AlInCdO4 in R3m (under 10 GPa pressure) was studied in GGA-PBE, where its atomic volume equals 12.0 A^3/atom.

Al7Ni in P-6m2 was studied in GGA-PBEsol, where its atomic volume equals 15.2 A^3/atom.

Within LDA, PbSi4C4Sn in P3m1 is found to have an atomic volume of 14.1 A^3/atom.

Within MACE-MPA-0 (machine-learned potential), Ni2GaSb in Pmn21 (+2.4% uniaxial strain along [001]) is found to have an atomic volume of 15.7 A^3/atom.

SnPb4SeTe4 in R3m was studied in PET-OMAD-S (machine-learned potential), where its atomic volume equals 31.9 A^3/atom.

TaAlO4 in Cmmm was studied in SevenNet-0 (machine-learned potential), where its atomic volume equals 10.6 A^3/atom. As measured, TaAlO4 (C2/m) has a volume of 11.73 Å³/atom (diffraction).

α-Sn was studied in MACE-MPA-0 (machine-learned potential), where its atomic volume equals 35.8 A^3/atom. As measured, it has a volume of 34.19 Å³/atom (diffraction).

Within PET-OMAD-S (machine-learned potential), BiTiBaNaO6 in F-43m is found to have an atomic volume of 13.2 A^3/atom.

Within GGA-PBEsol, Ga4N2PAs in Pm (biaxially strained by +0.8% in the (010) plane) is found to have an atomic volume of 16.2 A^3/atom.

Within GGA-PBEsol, AlMn3Ir4 in Im-3m is found to have an atomic volume of 13.5 A^3/atom.

δ-MoN in P63mc (ε_[1-100] = -2%, uniaxial) was studied in GGA-PBEsol, where its atomic volume equals 9.7 A^3/atom. In the lab, unstrained MoN (P63mc) shows a volume of 10.01 Å³/atom (diffraction).

ZrO2 in P42/nmc was studied in GGA-PBE, where its atomic volume equals 11.5 A^3/atom. When ZrO2 (P42/nmc) is measured, the volume is 11.13 Å³/atom (diffraction).

Within PET-OMat-S (machine-learned potential), TiVHfN3 in P3m1 is found to have an atomic volume of 10.1 A^3/atom.

Within GGA-PBEsol, Ag2CuBi in P3m1 (at 2.5 GPa) is found to have an atomic volume of 18.7 A^3/atom.

CuAu2Cl3 in P-3m1 was studied in PET-OMat-S (machine-learned potential), where its atomic volume equals 19.6 A^3/atom.

Within PET-MAD-S 1.6 (machine-learned potential), Na2MoO4 in Fd-3m (+0.75% biaxial strain in the (111) plane) is found to have an atomic volume of 13.4 A^3/atom. As measured, unstrained Na2MoO4 (Fd-3m) has a volume of 13.50 Å³/atom (298 K, diffraction).

Within GGA-PBEsol, Ti3O in P312 (biaxially strained by -1% in the (0001) plane) is found to have an atomic volume of 13.0 A^3/atom. Measurements on unstrained Ti3O (P-31c) find a volume of 13.72 Å³/atom (diffraction).

Within PET-MAD-S 1.6 (machine-learned potential), PtZrGe in F-43m (under 4 GPa pressure) is found to have an atomic volume of 19.1 A^3/atom. Measurements on PtZrGe (Pnma) at ambient pressure find a volume of 16.91 Å³/atom (295 K, diffraction).

cubic BiRb3 in Fm-3m (ε_[110] = -0.8%, uniaxial) was studied in r²SCAN, where its atomic volume equals 45.5 A^3/atom.

Within GGA-PBEsol, zinc-blende GaSb in F-43m is found to have an atomic volume of 28.6 A^3/atom.

Within SevenNet-0+D3(BJ) (machine-learned potential), BC2N in Pmm2 (biaxially strained by -2.25% in the (100) plane) is found to have an atomic volume of 5.6 A^3/atom.

B31 NiSi (biaxially strained by +1% in the (001) plane) was studied in r²SCAN, where its atomic volume equals 12.0 A^3/atom. As measured, unstrained NiSi (Pnma) has a volume of 12.10 Å³/atom (diffraction).

Within GGA-PBEsol, Nb3ZrO8 in C222 is found to have an atomic volume of 12.3 A^3/atom.

Within MACE-MPA-0 (machine-learned potential), Nb2Zr3O10 in C2/m (ε_[100] = -2.4%, uniaxial) is found to have an atomic volume of 11.0 A^3/atom.